First-principles data

At the DFT (PBEsol) level, InGaNAs (Pm) ((001) in-plane biaxial strain of +1%) shows a calculated band gap of 0.0 eV.
At the DFT (PBEsol) level, La3Ru4Fe4B6 (Fmm2) shows a density of states within about 0.4 eV of the Fermi level of 0.753 states/eV per atom, a spin polarisation near the Fermi level of -25.95 % and a largest spin moment on one atom of 1.299 μB.
At the rigid-ion Morse (force field) level, SnO2 (P6_222) shows a volume of 24 Å³/atom. Experimentally, SnO2 (P42/mnm) has a volume of 11.91 Å³/atom (diffraction).
According to DFT (r2SCAN), a 2D slab of WVS2Te2 has a magnetic moment of 0.1 μB/atom.
At the DFT (LDA) level, MoTi3NbN5 (I4mm) (at the lattice parameters of HfTi3NbN5) shows a calculated band gap of 0.0 eV.
According to DFT (PBEsol), LiMg14SbO16 (P4/mmm) ((110) in-plane biaxial strain of +1.5%) has an energy relative to the unstrained cell of 4.280 meV/atom and a mean in-plane stress, positive in tension of 4.884 GPa.
At the SevenNet-0 (machine-learned potential) level, NiRu (P4/mmm) shows a formation energy of 0.1 eV/atom.
According to MACE-MPA-0 (machine-learned potential), cubic SrTiO3 (Pm-3m) has an energy relative to the P4/mbm structure of 0.010 meV/atom.
According to CHGNet 0.3.0 (machine-learned potential), YVO3 (Imma) (-2% uniaxial strain parallel to [010]) has an energy relative to the unstrained cell of 1.484 meV/atom and a uniaxial stress, positive in tension of -1.894 GPa.
At the DFT (r2SCAN) level, Hg5Se2Te3 (Cm) shows a mean distance from the Hg site to its 4 nearest neighbours of 2.783 Å.
At the DFT (r2SCAN) level, Ge2Sb2S5 (Cm) shows a density of 4.221 g/cm³, a mean distance to the nearest neighbour of 2.481 Å, a lattice constant a of 12.32 Å, a lattice constant b of 5.479 Å, a lattice constant c of 8.617 Å and a β of the conventional cell of 132.0 °.
At the DFT (r2SCAN) level, CdZnSSe (Pmm2) ((010) in-plane biaxial strain of +2%) shows a calculated band gap of 1.3 eV. In experiments on Cd0.5Zn0.5S0.5Se0.5 (wurtzite, P63mc), the band gap is 2.45 eV (film, 300 K, optical transmission).
According to DFT (LDA), InScZnO4 (R3m) has a formation energy of -2.5 eV/atom.
At the DFT (PBE) level, CuAu-I ordered InGaAs2 (P-4m2) (remark: without LO-TO splitting) shows a highest zone-center phonon of 224 cm-1.
At the DFT (PBEsol) level, CoNiCu (P3m1) shows a formation energy of 0.1 eV/atom.
At the PET-MAD-S 1.6 (machine-learned potential) level, MoP (P-6m2) ((0001) in-plane biaxial strain of -1%) shows an energy relative to the unstrained cell of 3.056 meV/atom and a mean in-plane stress, positive in tension of -3.429 GPa.
At the Tersoff (force field) level, hexagonal GaN ((0001) in-plane biaxial strain of -0.75%) shows a volume of 11 Å³/atom. As measured, unstrained GaN (P63mc) has a volume of 11.52 Å³/atom (diffraction).
According to HSE06@PBE, In2SiGeO7 (Cm) has a calculated band gap of 4.2 eV.
According to DFT (LDA), HgZnTe2 (P3m1) has a volume of 31 Å³/atom.
According to RPBE, Na3OI (Pm-3m) ((001) in-plane biaxial strain of -1.2%) has a volume of 22 Å³/atom.
At the GW (G0W0@PBE) level, InAlP2 (P-4m2) ((001) in-plane biaxial strain of -0.8%) shows a calculated band gap of 2.2 eV. In experiments on Al0.5In0.5P (alloy, F-43m), the smallest direct gap is 2.61 eV (film, 6e+17 carriers per cm³, p-type cladding layer in laser structure, photoreflectance).
According to DFT (r2SCAN), PbCdSnH2 (P3m1) has a formation energy of 0.3 eV/atom.
At the PET-OMat-S (machine-learned potential) level, WB4 (Immm) shows a formation energy of -0.1 eV/atom.
According to DFT (PBEsol), TiMo3N4 (P2/m) has a formation energy of -0.9 eV/atom.